Within HSE06+D3, I5 La1 O16 V1 in No. 14 is found to have a calculated band gap of 3.59 eV. kesterite Cu₂ZnSnS₄ was studied in r2SCAN, corrected for spin-orbit coupling, where its calculated band gap equals 0.47 eV. Within vdW-DF3-opt2, kyawthuite (BiSbO4) in C2/c is found to have a calculated band gap of 2.67 eV. Within PBEsol with its own U and V, GaV4S8 in F-43m (on the r2SCAN structure) is found to have a calculated band gap of 0.41 eV. When it is measured, the band gap is 0.2 eV (single crystal, 300 K, extrapolation of the optical conductivity edge). Within r2SCAN0, Cr2 Fe1 O4 in No. 227 is found to have a calculated band gap of 4.28 eV. In the lab, Cr2 Fe1 O4 (Fddd) shows a band gap of 2.5 eV (single crystal, 10 K, optical conductivity onset from reflectivity). zinc-blende BeSe in F-43m (on the r2SCAN structure) was studied in an optimally tuned hybrid with spin-orbit coupling, where its calculated band gap equals 4.02 eV. Measurements on it find a band gap of 4.3 eV (adamantine, 300 K). Within evGW0, gamma-Ge₃N₄ (geometry optimized with r2SCAN) is found to have a calculated band gap of 3.70 eV. brownmillerite Sr₂Co₂O₅ in No. 46 was studied in GGA-PBE, where its calculated band gap equals 0.00 eV.